## B2NSb [Amm2]
rVV10 results
remark: doubtful
electronic density of states near the Fermi level (within about 0.4 eV): 0.282 states/eV per atom

## HfWC2 [P4/mmm]
PET-MAD-S 1.6 (machine-learned potential) results
bulk elastic modulus: 295 GPa

## Co4HfZrSi4 [P4/mmm], +1.2% uniaxial strain along [110]
r2SCAN meta-GGA results
cell volume per atom: 13.2 Å3/atom

## GeSi₂N₄ [P2₁/m], -0.8% biaxial strain in the (001) plane
HSE06@PBE results
calculated lowest direct bandgap: 5.065 eV

## TiTa₂WAl₈ intermetallic [Imm2]
DFT (PBEsol) results
cell volume per atom: 15.5 Å3/atom

## BaLi₂ intermetallic [P6/mmm]
PBE+D3 results
Debye temperature derived from elastic moduli: 164.2 K

## rutile WO₂
revPBE results
cell volume per atom: 11.4 Å3/atom
experiment: WO2 (P21/c): volume 11.09 Å³/atom (diffraction)

## praseodymium cobalt manganese silicide PrCoMnSi₂ [I-4m2]
DFT (PBEsol) results
cell volume per atom: 14.8 Å3/atom

## Ru, at 6 GPa
PET-MAD-S 1.6 (machine-learned potential) results
lowest zone-center optical phonon frequency (negative if imaginary): 194.6 cm^-1

## strontium niobium zirconium oxide Sr₂NbZrO₆ [P4/mmm]
LAK results
electronic density of states near the Fermi level (within about 0.2 eV): 0.243 states/eV per atom

## NbTaCN [R3m], +2% biaxial strain in the (0001) plane, other dimensions held
DFT (PBEsol) results
mean NN distance: 2.207 angstrom
minimum distance from Ta to its nearest neighbors: 2.180 angstrom
distance from tantalum to the furthest atom in its first coordination sphere: 2.273 angstrom

## ordered NiGe₀.₅Si₀.₅ [Pmm2], +2% uniaxial strain along [100]
DFT (PBEsol) results
calculated VBM–CBM gap: 0.00 eV

## GeZr₂SiO₈ [Cmm2]
MACE-MPA-0 (machine-learned potential) results
cell volume per atom: 11.0 Å3/atom

## ordered HfS₁.₅Se₀.₅, nanosheet
r2SCAN meta-GGA results
a: 3.679 angstrom
lattice parameter b: 6.370 angstrom
mean NN distance: 2.565 angstrom
geometric thickness (center to center of the outermost atoms): 3.026 angstrom

## GeCl2, sheet
DFT (PBE) results
EA: 4.50 eV

## platinum titanium silicide Pt₆TiSi₂ [P-6]
DFT (PBE) results
remark: doubtful: it includes the strain energy of another functional's geometry
E_form: -0.60 eV per atom

## Sn₂ZrSSe₅, nanosheet, on the lattice of TiSn2SSe5
DFT (PBEsol) results
remark: doubtful
EA: 5.62 eV

## Ta₄OsFe₂Ir intermetallic [R-3m]
DFT (PBEsol) results
cell volume per atom: 15.1 Å3/atom

## YScIn2N4 [Cm], +1% biaxial strain in the (100) plane
PET-MAD-S 1.6 (machine-learned potential) results
cell volume per atom: 12.9 Å3/atom

## SnPb₂S₂Te [Immm], -1.5% biaxial strain in the (001) plane
DFT-LDA results
cell volume per atom: 25.9 Å3/atom

## aluminum indium gallium antimonide AlInGa₂Sb₄ [Pm], -1.6% biaxial strain in the (001) plane
DFT (PBE) results
remark: doubtful: the k-mesh, or the interpolation on it, may be too coarse
cell volume per atom: 30.9 Å3/atom

## ordered Cd₀.₅Zn₀.₅Te [R3m]
vdW-DF-cx+U results
cell volume per atom: 31.1 Å3/atom

## ordered Hf₀.₇₅Zr₀.₂₅O₂ [P-42m], +1% biaxial strain in the (001) plane
DFT (PBEsol) results
ΔE vs. the undeformed cell: 3.745 meV atom⁻¹
average of the two in-plane principal stresses (tension taken as positive): 5.838 GPa

## PtAl₂ intermetallic [I4/mcm]
PET-OMat-S (machine-learned potential) results
Voigt–Reuss–Hill shear modulus: 31.48 GPa
E_VRH: 87.77 GPa
elastic constant C11: 167.8 GPa
elastic constant C12: 142.3 GPa
elastic constant C13: 81.31 GPa
elastic constant C33: 309.4 GPa